Zn6S3Se2Te in P3m1, #156, +0.75% (0001) biaxial strain by SevenNet-l3i5+D3(BJ) (machine-learned potential) → average volume per atom 22 A^3/atom
YScAlN3 in P3m1, #156, -0.8% axial strain in the [1-100] direction by N12 → average volume per atom 11 A^3/atom
LiBaBO3 in C2/m, #12 by PBEsol → average volume per atom 12 A^3/atom [lab value: LiBaBO3 (P21/c): volume = 12.51 Å³/atom (diffraction)]
Hf2TiSe4Te2 in C2/m, #12 by r²SCAN+D3(BJ) → average volume per atom 26 A^3/atom
NbAg4 in I4/m, #87, -2% (001) biaxial strain by PET-OMAD-S (machine-learned potential) → average volume per atom 16 A^3/atom
CrMoNi8 in P4/m by MACE-MPA-0 (machine-learned potential) → average volume per atom 11 A^3/atom
Ta4WC2N3 in P3m1, #156 by HSE06 → average volume per atom 11 A^3/atom
Sc2AgSn in Fm-3m by PBEsol → average volume per atom 20 A^3/atom
InGa3P2Sb2 in P3m1, -1.5% biaxial strain in the (0001) plane by r²SCAN+SOC → average volume per atom 25 A^3/atom
NbWSSe3 in P3m1 by r²SCAN+D3(BJ) → average volume per atom 21 A^3/atom
SrAgIBr5 in P1, #1 by PBEsol → average volume per atom 36 A^3/atom
HfSe2 in R-3m, #166 by r²SCAN+rVV10 → average volume per atom 26 A^3/atom
Y2ZnSi in Amm2 by HSE12 → average volume per atom 23 A^3/atom
HfPdSi in Pnma, #62 by PBEsol → average volume per atom 16 A^3/atom [lab value: volume = 16.05 Å³/atom (diffraction)]
Rb3SeO4F in P-43m, #215 by HSE06 → average volume per atom 22 A^3/atom
HfTiSe4 in P2/m, +2% biaxial strain in the (100) plane by r²SCAN+D3(BJ) → average volume per atom 24 A^3/atom